{"compound": "rock-salt tin monophosphide", "space_group": "Fm-3m, cubic", "method": "r2SCAN meta-GGA", "atomic volume [Å³ per atom]": 21.4}
{"compound": "ZrSiP2I2", "space_group": "Pm", "system": "at 0.5 GPa", "method": "DFT-LDA", "remark": "doubtful: the gap is so narrow that the bands may be crossed or inverted", "calculated E_g^dir [eV]": 0.746}
{"compound": "Pt4SiGe3", "space_group": "Pm, monoclinic", "method": "revTPSS", "N(E) within ~0.2 eV of E_F [states/eV per atom]": 0.240}
{"compound": "Ga5P3As2", "space_group": "R3m, rhombohedral", "system": "on the lattice of In5P3As2", "method": "PBEsol+D3(BJ)", "calculated E_g [eV]": 0.00, "experiment": "unstrained GaAs0.4P0.6 (alloy, F-43m): band gap 2.1 eV (300 K)"}
{"compound": "Hf2Zr3N5", "space_group": "C2/m", "system": "+2.4% biaxial strain in the (010) plane", "method": "DFT (PBEsol)", "atomic volume [Å³ per atom]": 12.0}
{"compound": "WNb3ZrC5", "space_group": "R3m, rhombohedral", "method": "PET-MAD-S 1.6 (machine-learned potential)", "atomic volume [Å³ per atom]": 11.4}
{"compound": "Ga2Fe15Eu2C3", "space_group": "R-3m, rhombohedral", "method": "PBE+U", "lattice constant a [angstrom]": 8.785, "c-axis lattice parameter [angstrom]": 12.54}
{"compound": "ZrS2 (zirconium disulphide)", "space_group": "P2_1/c, monoclinic", "method": "DFT (PBEsol)", "calculated E_g^dir [eV]": 0.851}